Simulation summary

We ran HSE06 on tetragonal Zr₄Al [I4/m] and found that its mean atomic volume is 22 A^3/atom. When rhombohedral CaCoPH [R3̄m] is calculated with SOGGA11, the mean atomic volume is 15 A^3/atom. We ran r2SCAN on tetragonal KMg₄SbBi₂ [P4/mmm] (uniaxial [001] strain of +1.6%) and found that its mean atomic volume is 32 A^3/atom. When Ti3Rh2Pd [P4/mmm] is calculated with r2SCAN, the mean atomic volume is 15 A^3/atom. We ran AM05 on orthorhombic Hf₃Mn₂In [Cmmm] and found that its mean atomic volume is 17 A^3/atom. We ran WC on orthorhombic In₂AlPSb₂ [Imm2] and found that its mean atomic volume is 30 A^3/atom. As measured, unstrained ScSe (Fm-3m) has a volume of 20.09 Å³/atom (diffraction). We ran LDA on rock-salt ScSe [Fm-3m] (-2% biaxial strain in the (001) plane) and found that its mean atomic volume is 18 A^3/atom. Experiment gives unstrained SrC2 (I4/mmm) a volume of 19.09 Å³/atom (diffraction). When CaC2-type strontium carbide ((001) plane strained biaxially by -4.5%) is calculated with HSE06, the mean atomic volume is 18 A^3/atom. We ran PBEsol+D3(BJ) on rhombohedral InAl₃PSb₃ [R3m] and found that its mean atomic volume is 27 A^3/atom. We ran HSE06 on cubic VMnAl₂ [F4̄3m] (uniaxial [110] strain of -3%) and found that its mean atomic volume is 12 A^3/atom. We ran r2SCAN on tetragonal Ba₂RuRhGe₂ [P4̄m2] (uniaxial [100] strain of +1%) and found that its mean atomic volume is 29 A^3/atom. We ran HSE06 on monoclinic Ti₄MoWC₄ [Pm] ((001) plane strained biaxially by +1.5%) and found that its mean atomic volume is 12 A^3/atom. We ran BEEF-vdW on monoclinic Ca₄MgZnO₆ [C2/m] and found that its mean atomic volume is 13 A^3/atom. When rhombohedral La₂AlGaO₆ [R3̄] is calculated with r2SCAN, the mean atomic volume is 11 A^3/atom. When tetragonal GaB₄As₄Sb [I4̄] is calculated with r2SCAN+rVV10+SOC, the mean atomic volume is 16 A^3/atom. We ran PBEsol on hexagonal AgAuAl₂O₄ [P6̄m2] (uniaxial [0001] strain of +1%) and found that its mean atomic volume is 11 A^3/atom. We ran PBEsol on orthorhombic Ta₃Fe₃Ni₃Al₂Ga [Imm2] and found that its mean atomic volume is 13 A^3/atom. When La2CoNiO6 [R-3] is calculated with PBEsol (remark: doubtful), the mean atomic volume is 11 A^3/atom. When tetragonal Pd₃Au [I4/mmm] is calculated with LDA, the mean atomic volume is 15 A^3/atom. We ran r2SCAN+rVV10 on orthorhombic YHSe₂ [Pmn2₁] and found that its mean atomic volume is 24 A^3/atom. We ran PBEsol on hexagonal Si₅C [P6̄m2] and found that its mean atomic volume is 16 A^3/atom. We ran LDA on CoPt2Cu [Pmmm] and found that its mean atomic volume is 13 A^3/atom. Measurements on NbS (P-6m2) find a volume of 15.55 Å³/atom (diffraction). We ran HSE06 on hexagonal NbS (niobium monosulfide) [P6̄m2] and found that its mean atomic volume is 15 A^3/atom. When CdZn3SeTe3 [Amm2] (+1% biaxial strain in the (010) plane) is calculated with PET-OMAD-S (machine-learned potential), the mean atomic volume is 28 A^3/atom.